Computed values

compound & space group & system & experimental value & functional & remark & result \\
\hline
cubic Li4YMg12Al12 & I-43m & - & - & r²SCAN & - & rigidity modulus 35 GPa; tensile modulus 86 GPa \\
WC-type MoN & P-6m2 & - & MoN (P63mc): shear modulus 190 GPa (ultrasonic sound velocities) & r²SCAN & - & rigidity modulus 182 GPa; tensile modulus 468 GPa \\
monoclinic NdCrOS2 & C2/m & - & volume 16.55 Å³/atom (diffraction) & r²SCAN & - & volume per atom 16.9 Å³/atom \\
orthorhombic TiWO4 & Cmcm & - & - & r2SCAN+rVV10 & - & formation energy per atom -2.74 eV atom⁻¹ \\
melanotekite (Pb2Fe2Si2O9) & - & (010) slab & - & r2SCAN+U & - & ionization potential 5.38 eV \\
orthorhombic InAlSb2 & Pna21 & - & - & r2SCAN+rVV10 & - & total magnetic moment per atom 0.00 μ_B/atom \\
cubic TiAgIn(331) slab & F-43m & - & - & r²SCAN & may be polar & surface energy 1.00 J m-2 \\
triclinic BONH2(031) slab & P-1 & - & - & r2SCAN+rVV10 & perhaps lowered by a distortion & surface energy 0.16 J m-2 \\
LiNbSiO5 & Pnma & - & - & r²SCAN & - & bulk modulus B_0 113 GPa \\
CaPbSe2 & R-3m & - & - & DD-r2SCANH with spin-orbit coupling & - & smallest vertical gap relative to the band gap E_g, both from DD-r2SCANH 0.00 eV \\
orthorhombic RbK2InSb2 & Ibam & nonmagnetic calculation & - & r2SCAN+rVV10 & - & computed bandgap energy 1.01 eV \\
Zr4N3 & Pm-3m & - & - & r²SCAN & - & volume per atom 13.8 Å³/atom \\
trigonal LiCr(TeO3)2(10-11) slab & P3 & - & - & r2SCAN+U & may be polar & surface energy 0.81 J m-2 \\
BaMnO3 & P63cm & - & - & r2SCAN+U & - & total magnetic moment per atom 0.00 μ_B/atom \\
hexagonal CuAl6Ge2 & P-62m & - & - & r²SCAN & - & plasma frequency anisotropy ω_p,mid/ω_p,max along the principal axes 0.81; solar absorptance of a flat surface 23 %; daylight transmittance at a film thickness of 10 nm 8 %; −Re(ε)/Im(ε) at a wavelength of 633 nm 0.37; reflectance at 633 nm 71 %; difference in reflectivity between polarization directions at a wavelength of 633 nm 4 points \\
monoclinic zinc molybdate & C2/m & - & ZnMoO4 (P2/c): band gap 3.17 eV (powder, diffuse reflectance) & r²SCAN & - & computed bandgap energy 3.32 eV \\
hexagonal HfBeB & P-6m2 & - & - & r²SCAN & - & rigidity modulus 176 GPa; tensile modulus 403 GPa \\
cubic La4GeSe3 & Pm-3m & - & - & r2SCAN+rVV10 & - & total magnetic moment per atom 0.00 μ_B/atom \\
alpha-TiNBr & Pmmn & - & - & r2SCAN+rVV10 & - & density 4.30 g/cc; energy relative to the most stable decomposition products -47 meV per atom; E_coh per atom 5.37 eV atom⁻¹ \\
vacancy-ordered double perovskite cesium tellurium bromide & Fm-3m & - & - & r2SCAN+rVV10 & - & density 4.52 g/cc; energy relative to the most stable decomposition products -115 meV per atom; E_coh per atom 2.69 eV atom⁻¹ \\
hexagonal Zn3BeAl8O16 & P63mc & - & - & an optimally tuned hybrid (PBE-based) & - & tuned short-range exact-exchange mixing parameter 34.6 %; quadratic spread of the Wannier function used to tune the functional 0.86 Å² \\
Ni2SiO4 & Fd-3m & temperature: 300 & - & Boltzmann equation in r2SCAN+U+rVV10 & - & r2SCAN+U BTE mode-averaged phonon linewidth normalized by frequency at 300 K 0.95 %; relative contribution of phonon coherences to the lattice thermal conductivity at 300 K (BTE, r2SCAN+U) 1.48 % \\
rhombohedral CsKCl & R3m & - & - & vdW-DF3-opt2 & - & density 2.24 g/cc; energy relative to the most stable decomposition products 93 meV per atom; N(E_F) 0.37 per eV per atom \\
trigonal Al2Ti2SnGeSiO13(2-1-11) slab & P3 & - & - & r²SCAN & - & surface energy 1.46 J m-2 \\
monoclinic Cs5SnP3 & P21/c & - & - & r2SCAN, from the elastic constants & - & longitudinal sound velocity v_l (polycrystalline average) 2.52 km/s; polycrystalline transverse sound velocity 1.32 km/s; Debye temperature θ_D calculated from elastic constants 128 K \\
monoclinic CuBS2(001) slab & Cc & - & - & r²SCAN & may be polar & surface energy 0.42 J m-2 \\
orthorhombic YTaB4(110) slab & Pbam & - & - & r²SCAN & - & surface energy 2.56 J m-2 \\
monoclinic LaCdGaTiO6 & Pc & - & - & the Bethe-Salpeter equation (on r2SCAN's bands) & - & BSE binding energy of the lowest singlet exciton 0.831 eV; energy separation from S_1 to the first bright excitonic state 63 meV; offset above S_1 of the lowest singlet exciton that is not optically dark 32 meV; total oscillator strength of the lowest bright exciton 0.14 per nm³; f_osc (first bright exciton, optimal polarization) 0.4 per nm³; ΔE_ST 154.2 meV \\
tetragonal Mo2TcSi(111) slab & P42/mmc & - & - & r²SCAN & - & surface energy 2.79 J m-2 \\
CaBeGe & P63/mmc & - & - & r²SCAN & - & rigidity modulus 56 GPa; tensile modulus 131 GPa \\
Ru2Se3S & R-3 & - & - & HSE & - & computed lowest direct bandgap 1.40 eV \\
ScSiTe3 & R-3 & temperature: 300 & - & r2SCAN+rVV10 & - & c-axis κ_lat at 300 K from first-principles Boltzmann transport (r²SCAN) 1.13 W m⁻¹ K⁻¹ \\